First-principles data

Sc2SeTe2 (space group R3m, #160) / r2SCAN+rVV10 / average volume per atom: 28.0 Å³/atom
YPS (space group P2_1/m, #11) / SevenNet-0 (machine-learned potential) / average volume per atom: 13.3 Å³/atom; vs observed: volume 12.79 Å³/atom (diffraction)
NpSn3 (space group P4/mmm, #123) / BEEF-vdW / average volume per atom: 26.0 Å³/atom; vs observed: NpSn3 (Pm-3m): volume 24.77 Å³/atom (diffraction)
CoPtSi2 (space group P2_1, #4) / PBEsol / average volume per atom: 12.4 Å³/atom
SrNiGa6 (space group P4/mmm, #123) / MACE-MPA-0 (machine-learned potential) / average volume per atom: 19.2 Å³/atom
CoSn2 (space group I4/mcm) / optB88-vdW / average volume per atom: 19.1 Å³/atom; vs observed: volume 18.42 Å³/atom (diffraction)
D019 Mn3Ge / r2SCAN / average volume per atom: 14.1 Å³/atom
krypton (space group P6_3/mmc, #194), under an applied pressure of 8 GPa / r2SCAN+D3(BJ) / average volume per atom: 28.5 Å³/atom